| crystal | space group | system | method | average volume per atom [Å³ per atom] | observed |
|---|---|---|---|---|---|
| Cs3Rb3In6Sb4Te8 | P-1 | - | r2SCAN+rVV10 | 39.9 | - |
| ordered In0.875Al0.125As | F-43m | - | r2SCAN+rVV10 | 27.4 | - |
| ScPtAl | P-62m | - | r2SCAN | 17.5 | - |
| MgZnAs2 | Pca21 | - | r2SCAN | 20.7 | - |
| LiBi3O3SIF | P21/m | - | r2SCAN+rVV10 | 18.5 | - |
| thallium gold sulfide (TlAuS2) | P4bm | - | r2SCAN | 25.4 | - |
| indium molybdenum oxide (In2Mo5O10) | C2/m | ISPIN = 1 | r2SCAN | 11.7 | - |
| lanthanum scandium titanium germanide (La2ScTiGe2) | Immm | - | r2SCAN | 25.0 | - |
| strontium bismuth tin oxide (Sr7Bi2Sn23O32) | P1 | - | r2SCAN | 18.8 | - |
| cuprous sulfide | Fm-3m | - | r2SCAN | 14.1 | Cu2S (P43212): volume = 15.02 Å³/atom (diffraction) |
| copper niobium oxide (Cu3Nb4O12) | Im-3 | - | r2SCAN | 11.3 | - |
| Hg(HF)(OH)F | P21 | - | r2SCAN+rVV10 | 11.2 | - |
| Sr4Sm4Ga3AlO16 | P-1 | - | r2SCAN | 12.8 | - |
| intermetallic Ag18AuHg3In6 | C2/m | - | r2SCAN | 18.8 | - |
| lead cadmium sulfide (PbCd2S3) | P-3m1 | - | r2SCAN+rVV10 | 21.9 | - |
| GeRu3Te2 | P63/mmc | - | r2SCAN | 21.1 | - |